(110)-oriented tetragonal TiGaAl2 surface (space group I4/mmm, tetragonal) / r2SCAN / work function Φ 4.2 eV
(001)-oriented MoSi2-type Hf2Cu surface / RPBE / DFT (RPBE) adsorption energy for O* -2.389 eV / RPBE adsorption energy of OOH 3.45 eV / RPBE-calculated ΔE_ads(O) − ΔE_ads(OOH) -5.84 eV
monoclinic Sc2Zr2N3 (space group C2/m, monoclinic) / r2SCAN / heat of formation -1.8 eV per atom
(11-1)-oriented monoclinic Pb8Sn7IrTe16 surface (space group Cm, monoclinic) / r²SCAN+rVV10 / surface energy per unit area 0.4 J/m2
tetragonal InPS4 (space group I-4, tetragonal) / evGW0 from r²SCAN / lowest direct quasiparticle bandgap at the evGW₀ level 4.27 eV; vs experiment: band gap 3.44 eV
hexagonal Cu72AuSi23 (space group P-6m2, hexagonal) / r2SCAN / mass density 8.01 g/cm^3 / energy relative to the most stable decomposition products 26 meV/atom / E_coh 4.13 eV per atom / N(EF) 0.27 per eV per atom
Li15Sn4 (space group I-43d) / r2SCAN / shear modulus μ 17 GPa / modulus of elasticity 42 GPa
Ca16Ge16PN31 (space group C2) / r²SCANh / computed band gap with SOC 3.93 eV / mass density 4.40 g/cm^3 / energy relative to the most stable decomposition products 55 meV/atom
rhombohedral Pt3S4 (space group R-3m, rhombohedral) / HSE06 / computed E_gap 0.0 eV
tetragonal NaMg4Pd5 (space group P4/mmm, tetragonal) / r2SCAN / heat of formation -0.6 eV per atom
(131)-oriented monoclinic ZrTi5N6 surface (space group C2/m, monoclinic) / BEEF-vdW, on RPBE's structures / ΔE_ads of O* (DFT, BEEF-vdW) -0.90 eV
orthorhombic Nb5Pd (space group Cmmm, orthorhombic) / r2SCAN / magnetic moment 0.0 μ_B/atom